Calculations on Ruddlesden-Popper Sr2TiO4 (I4/mmm) (-3% biaxial strain in the (001) plane) with r2SCAN yield a volume of 13 Å³ per atom. As measured, unstrained Sr2TiO4 (I4/mmm) has a volume of 13.58 Å³/atom (diffraction). Calculations on fluorite-type CoSi2 (Fm-3m) (+1.5% uniaxial strain along [001]) with PET-MAD-S 1.6 (machine-learned potential) yield a volume of 13 Å³ per atom. When unstrained CoSi2 (Fm-3m) is measured, the volume is 12.87 Å³/atom (diffraction). Calculations on CaF2-type PtGa₂ (external pressure of 4 GPa) with PET-OMat-S (machine-learned potential) yield a volume of 17 Å³ per atom. In the lab, PtGa2 (Fm-3m) at ambient pressure shows a volume of 17.21 Å³/atom (diffraction). With PBE+D3(BJ), we obtain for B₂NP (No. 8) (uniaxial strain ε = -1.5% along [010]) a volume of 9 Å³ per atom. With PBE+rVV10L, we obtain for alpha-Mg (under biaxial strain of +3% in the (101̄0) plane) a volume of 23 Å³ per atom. Experiment gives unstrained Mg (P63/mmc) a volume of 23.24 Å³/atom (diffraction). Calculations on sodium yttrium selenide (NaYSe₂) (No. 166) with PET-OMAD-S (machine-learned potential) yield a volume of 25 Å³ per atom. Calculations on Zr₄CN₃ (No. 221) with PBE yield a volume of 12 Å³ per atom. With PBE, we obtain for rock-salt LaSb a volume of 35 Å³ per atom. When LaSb (Fm-3m) is measured, the volume is 34.35 Å³/atom (diffraction). With rSCAN, we obtain for zinc telluride (ZnTe) (No. 216) a volume of 28 Å³ per atom. Measurements on ZnTe (F-43m) find a volume of 28.22 Å³/atom (diffraction). Calculations on sodium platinum hydride (Na₂PtH₄) (No. 139) (under biaxial strain of +2% in the (001) plane) with PET-OMAD-S (machine-learned potential) yield a volume of 13 Å³ per atom. When unstrained Na2PtH4 (I4/mmm) is measured, the volume is 13.49 Å³/atom (diffraction). Calculations on cubic InP (No. 216) (external pressure of 8 GPa) with PET-MAD-S 1.6 (machine-learned potential) yield a volume of 23 Å³ per atom. As measured, InP (F-43m) at ambient pressure has a volume of 25.41 Å³/atom (diffraction). With PET-OMat-S (machine-learned potential), we obtain for Ca₂PBr (No. 166) a volume of 28 Å³ per atom. Calculations on magnesium zinc oxide (MgZn₂O₃) (No. 139) (uniaxial strain ε = -2.25% along [001]) with LDA yield a volume of 9 Å³ per atom. With MACE-MPA-0 (machine-learned potential), we obtain for Cu (Fm-3m) (+0.8% biaxial strain in the (001) plane) a volume of 12 Å³ per atom. Experiment gives unstrained Cu (Fm-3m) a volume of 11.58 Å³/atom (diffraction). Calculations on sodium indium sulfide (NaInS₂) (No. 166) with PBEsol yield a volume of 21 Å³ per atom. In the lab, it shows a volume of 20.76 Å³/atom (diffraction). With Tersoff (force field), we obtain for wurtzite ZnO (external pressure of 6 GPa) a volume of 11 Å³ per atom. When ZnO (P63mc) at ambient pressure is measured, the volume is 11.90 Å³/atom (293 K, diffraction). Calculations on B2 IrAl (under biaxial strain of -1% in the (001) plane) with PET-OMat-S (machine-learned potential) yield a volume of 14 Å³ per atom. With LAK, we obtain for sodium lithium antimonide (NaLi₂Sb) (No. 225) a volume of 20 Å³ per atom. Calculations on Nb₂CIn MAX phase with r2SCAN yield a volume of 16 Å³ per atom. Calculations on wurtzite InN with GFN1-xTB (tight binding) yield a volume of 17 Å³ per atom. In the lab, it shows a volume of 15.39 Å³/atom (diffraction). Calculations on B2 RuGa (No. 221) (external pressure of 4.5 GPa) with PBEsol yield a volume of 13 Å³ per atom. In the lab, RuGa (Pm-3m) at ambient pressure shows a volume of 13.64 Å³/atom (diffraction). Calculations on rock-salt NaBr (Fm-3m) (+1% biaxial strain in the (111) plane) with PBEsol yield a volume of 26 Å³ per atom. Measurements on unstrained NaBr (Fm-3m) find a volume of 26.65 Å³/atom (305 K, diffraction). Calculations on NiAs-type AuSn (under biaxial strain of +1.6% in the (112̄0) plane) with PW91 yield a volume of 24 Å³ per atom. As measured, unstrained AuSn (P63/mmc) has a volume of 22.35 Å³/atom (diffraction). Calculations on GaBAs2 (P-4m2) (-1.2% uniaxial strain along [110]) with SCAN yield a volume of 18 Å³ per atom.